Computed values

At the HSE level, IrPdTi2SiGe (space group Pm) (m/n superlattice, m = 1, n = 1) shows a volume of 15 Å³ per atom.

At the GGA-PBEsol level, CuO (space group P42/mmc) shows a volume of 11 Å³ per atom. In experiments on CuO (C2/c), the volume is 9.85 Å³/atom (diffraction).

According to r²SCAN, NbTaZrN (space group P4mm) (m/n superlattice, m = 1, n = 1) has a volume of 15 Å³ per atom.

At the GGA-PBEsol level, Co2WRu (space group Pmm2) (m/n superlattice, m = 1, n = 1) shows a volume of 12 Å³ per atom.

At the PET-OMat-S (machine-learned potential) level, PbAlAg2La (space group P4/mmm) (m/n superlattice, m = 2, n = 2) shows a volume of 24 Å³ per atom.

According to MACE-MPA-0 (machine-learned potential), InAg3Mg2 (space group P-3m1) has a volume of 19 Å³ per atom.

According to HSE, MgSrBa2Se2S2 (space group Pm) (m/n superlattice, m = 1, n = 1) has a volume of 29 Å³ per atom.

At the HSE level, AlGaTeSSe (space group Pc) (2 + 2 superlattice) shows a volume of 29 Å³ per atom.

At the GGA-PBEsol level, RuMnAs4 (space group P2/m) shows a volume of 16 Å³ per atom.

At the GGA-PBEsol level, RhCoCr4 (space group Pmma) (m/n superlattice, m = 2, n = 2) shows a volume of 12 Å³ per atom.

According to GGA-PBEsol, Ni2PtCuCo2Si6 (space group Pc) (m/n superlattice, m = 2, n = 2) has a volume of 13 Å³ per atom.

According to rev-vdW-DF2, MoNbS4 (space group R-3m) (m/n superlattice, m = 1, n = 1) has a volume of 19 Å³ per atom.

According to PET-OMat-S (machine-learned potential), ceria (ceric oxide) has a volume of 14 Å³ per atom. Experimentally, CeO2 (Fm-3m) has a volume of 13.18 Å³/atom (298 K, diffraction).

At the r²SCAN level, Ru2Al2Cu (space group P4/m) (m/n superlattice, m = 1, n = 1) shows a volume of 13 Å³ per atom.

According to GGA-PBEsol, Zn2GdSi2 (space group I4/mmm) has a volume of 17 Å³ per atom.

According to GGA-PBEsol, Na4SiGeO6 (space group Cm) (m/n superlattice, m = 2, n = 2) has a volume of 13 Å³ per atom.

At the HSE level, AlTi2HfN (space group Cmcm) shows a volume of 15 Å³ per atom.

At the GGA-PBEsol level, NiLaSiN (space group P4/nmm) shows a volume of 15 Å³ per atom.

At the PET-OMat-S (machine-learned potential) level, NiCoMn2 (space group Cmmm) shows a volume of 11 Å³ per atom.

At the r²SCAN level, Rh2MoTa (space group P4/mmm) (m/n superlattice, m = 2, n = 2) shows a volume of 15 Å³ per atom.

According to r²SCAN, MnCo2Ge (space group Fm-3m) has a volume of 11 Å³ per atom.

According to PET-OMat-S (machine-learned potential), gamma titanium monoaluminide has a volume of 16 Å³ per atom.

According to SevenNet-0 (machine-learned potential), Li2CaPH (space group Cmcm) has a volume of 16 Å³ per atom.

At the PET-OMat-S (machine-learned potential) level, SnNiLaSi (space group Cmcm) shows a volume of 21 Å³ per atom.